{"formula": "tetragonal TiTa2VC4", "sg": "P4/mmm", "xc": "MACE-MPA-0 (machine-learned potential)", "shear modulus (Hill average) [GPa]": 214.9, "Young's modulus (Hill average) [GPa]": 529.5, "elastic constant C11 [GPa]": 697.9, "elastic constant C12 [GPa]": 149.7, "elastic constant C13 [GPa]": 137.2, "elastic constant C33 [GPa]": 721.5}
{"formula": "MgZn2O3", "sg": "P3m1", "case": "+1% uniaxial strain along [0001]", "xc": "DFT-PBEsol", "mean transverse strain [%]": -0.283}
{"formula": "CsNa3I4", "sg": "Pm-3m", "xc": "DFT-PBEsol", "formation energy [eV per atom]": -1.4}
{"formula": "tetragonal MoCoAgCu", "sg": "I-4m2", "case": "same cell size and shape as MoCoNiCu", "xc": "revPBE", "net magnetic moment [μB per atom]": 0.0}
{"formula": "SrBe2N2", "sg": "I4/mcm", "xc": "DFT-PBEsol", "volume [Å³ per atom]": 12, "experiment": "volume = 11.93 Å³/atom (diffraction)"}
{"formula": "trigonal GaAl2P2As", "sg": "P3m1", "case": "(0001) biaxial strain, ε = +1%", "xc": "GW (G0W0 from PBEsol)", "calculated band gap [eV]": 2.0}
{"formula": "B2 CaCd", "sg": "Pm-3m", "xc": "DFT (LDA)", "volume [Å³ per atom]": 25}
{"formula": "SrLiP", "sg": "P63/mmc", "xc": "DFT-PBEsol", "shear modulus (Hill average) [GPa]": 39.27, "Young's modulus (Hill average) [GPa]": 92.52, "elastic constant C11 [GPa]": 109.7, "elastic constant C12 [GPa]": 21.08, "elastic constant C13 [GPa]": 25.48}